Calculated properties

Compound; Space group; Case; Theory; Remark; CBM depth below vacuum [eV]; experiment
SnSe; No. 139; (110) facet, 6.0 Å thick layer; mBEEF; -; 3.94; SnSe (orthorhombic (GeS-type, Pnma)): electron affinity = 4.03 eV ((100) face, photoemission plus optical absorption)
CoAlCl6; -; Co-site Ge (Ge_Co) in a sheet, 1-in-4 replacement; HISS; doubtful: the run may have ended in a false, metastable or unconverged electronic or spin state; 7.89; -
In2MnNiO6; P21/c; (010) surface, 10.6 Å film; vdW-DF2; -; 5.64; -
ordered Hg0.5Zn0.5Se; No. 8; (010) facet, 10.3 Å thick layer; PBEsol; -; 4.57; -
Mg5CdS6; No. 12; (010) facet, 16.6 Å thick layer; HSE06; -; 3.12; -
PbPo; Fm-3m; (001) surface, 6.6 Å film; LAK; -; 3.27; -
CsLaTe2; No. 166; (11-20) facet, 11.7 Å thick layer; HSE06; -; 2.44; -
SnPtO4; No. 12; two-dimensional structure, N = 3 layers; r²SCAN+rVV10; -; 5.16; -
Cu2GeS3; Imm2; (100) surface, 5.6 Å film; HSE06; -; 5.03; -
Sn2Si5; No. 12; (001) facet, H-passivated thin film, t = 9.2 Å; r2SCAN; -; 3.92; -
ordered PtS0.5Se1.5; -; neutral Pt antisite on the Se site (Pt_Se) (site 1 of 2) in a sheet, 24 atoms/cell; MS2; doubtful; 4.44; -
ordered Cd0.8Zn0.2Se0.4Te0.6; No. 160; (11-20) facet, 8.8 Å thick layer; HSE12; -; 3.67; -